Crystal  Symmetry  System  Method  Remark  Result  lab value
AlF6Ir  R-3, No. 148  -  PET-OMat-S (machine-learned potential)  -  lowest optical phonon frequency at Γ (imaginary shown as negative) 145.6 cm^-1  -
zinc-blende HgSe  F-43m  -  WC  -  mean atomic volume 29.8 Å^3/atom  volume 27.98 Å³/atom (diffraction)
BAl3N2As2  Cmm2  -  PET-OMat-S (machine-learned potential)  without LO-TO splitting  ω_max(Γ) 831 cm^-1  -
Pt8Rh  I4/mmm, No. 139  ε_[001] = +1.5%, uniaxial  r2SCAN+SOC  -  D(E) averaged from about 0.2 eV below to about 0.2 eV above EF 1.664 states/eV per atom; E(ε) − E(0) 1.840 meV atom⁻¹; uniaxial stress σ (positive in tension) 2.509 GPa  -
Ir2NbSb2Y  Pmn2_1, No. 31  -  DFT-HSE06  -  ΔHf -1.02 eV atom⁻¹  -
CdHg2ZnTe4  I-4  +0.8% biaxial strain in the (001) plane  CAM-B3LYP  -  calculated minimum direct band gap 2.896 eV  -
AgCuGa4Ni6  I4/mmm, No. 139  -  DFT-HSE06  -  calculated electronic band gap 0.00 eV  -
Al2MoRhRu2  P4mm, No. 99  -  PET-OMat-S (machine-learned potential)  -  bulk modulus 216 GPa  -
ScTe4Tl2Y  P2/m, No. 10  -  DFT-PBEsol  -  bulk modulus 37 GPa  -
ordered Mg0.5Hg0.5SnAs2  I-4, No. 82  -  DFT-HSE06  -  ΔHf -0.24 eV atom⁻¹  -
Br2ClHRb4  P2/m, No. 10  -  PET-OMAD-S (machine-learned potential)  without LO-TO splitting  ω_max(Γ) 467 cm^-1  -
SSb4Sc5  I4/m, No. 87  -  WC  -  mean atomic volume 23.2 Å^3/atom  -